[PBEsol] NaCl-type lutetium monosulfide: density of states N(E) averaged over approximately E_F ± 0.2 eV = 0.404 states/eV per atom, Fermi velocity averaged over the Fermi surface = 9.552 10⁵ m/s, polycrystalline shear modulus in the Voigt-Reuss-Hill approximation = 51.23 GPa, VRH-averaged elastic modulus E = 134.2 GPa, C11 = 300.7 GPa, C12 = 25.95 GPa
[PET-MAD-S 1.6 (machine-learned potential)] TlAlF4 in C2/c: ΔE (vs. I4/mcm phase) = -3.79 meV per atom
[PBE] aluminum arsenide in No. 166, on the lattice of AlSb: C44 = -4.49 GPa
[r2SCAN] VMoAs2 in No. 156: density of states N(E) averaged over approximately E_F ± 0.2 eV = 0.622 states/eV per atom
[revPBE] Sn3SiO8 in P3m1: harmonic average of the effective mass of holes over crystal directions = 3.083 mₑ
[PBEsol] rock-salt InAs in Fm-3m: average volume per atom = 23 Å³/atom [observed: InAs (F-43m): volume = 27.79 Å³/atom (diffraction)]
[r2SCAN] Cs2PdF6 in No. 225, -1% uniaxial strain along [111]: average volume per atom = 20 Å³/atom [observed: unstrained Cs2PdF6 (Fm-3m): volume = 20.25 Å³/atom (diffraction)]
[SevenNet-0 (machine-learned potential)] half-Heusler MnPtSn in No. 216, -2% biaxial strain in the (111) plane: energy relative to the unstrained structure = 5.172 meV per atom, half-trace of the in-plane stress tensor (compression negative) = -2.038 GPa